DFT results

We ran rev-vdW-DF2 on Bi7PS12 [Pm] and found that its mean atomic volume is 24.6 A^3/atom.

When Ta6NbMo5 [Immm] is calculated with HSE06, the mean atomic volume is 16.7 A^3/atom.

When W2Sr3N6 [I4/mmm] is calculated with r2SCAN, the mean atomic volume is 14.9 A^3/atom.

When Ag5SbO4Se [P4/nmm] is calculated with SevenNet-l3i5 (machine-learned potential), the mean atomic volume is 18.4 A^3/atom.

We ran SevenNet-0+D3(BJ) (machine-learned potential) on TiSb2O6F2 [P-3m1] (remark: doubtful: it relaxed to a cell whose proportions differ from the given one's by over 8%) and found that its mean atomic volume is 15.4 A^3/atom.

When fcc palladium (biaxially strained by -0.75% in the (111) plane) is calculated with PBEsol, the mean atomic volume is 14.4 A^3/atom. Measurements on unstrained Pd (Fm-3m) find a volume of 14.75 Å³/atom (diffraction).

When Ga4Te2SeS [Pm] (uniaxial [010] strain of +2%) is calculated with rev-vdW-DF2, the mean atomic volume is 27.4 A^3/atom.

We ran PET-OMat-S (machine-learned potential) on AlCo3Mn2 [Cmmm] (uniaxial [001] strain of -0.5%) and found that its mean atomic volume is 11.5 A^3/atom.

We ran SOGGA11 on InAu6Cu2 [Immm] (remark: doubtful: it relaxed to a cell whose proportions differ from the given one's by over 8%) and found that its mean atomic volume is 16.9 A^3/atom.

We ran PBEsol on ZnNiPd6 [P4/mmm] and found that its mean atomic volume is 13.9 A^3/atom.

When ordered Sn0.5Ge0.5Pb3 [Pmm2] (at p = 0.5 GPa) is calculated with PBEsol, the mean atomic volume is 37.3 A^3/atom.

When Rb2PtBrCl2I [Amm2] is calculated with PBEsol, the mean atomic volume is 34.7 A^3/atom.

When C-type lanthanum(III) oxide is calculated with r2SCAN, the mean atomic volume is 18.4 A^3/atom. Experimentally, it has a volume of 18.62 Å³/atom (diffraction).

When LaTlSeTe [R3m] is calculated with TPSS, the mean atomic volume is 35.3 A^3/atom.

When PdCoPt6Fe8 [P-1] (at p = 15 GPa) is calculated with PBEsol, the mean atomic volume is 12.3 A^3/atom.

We ran r2SCAN on Ni3Ga [Fm-3m] and found that its mean atomic volume is 11.1 A^3/atom.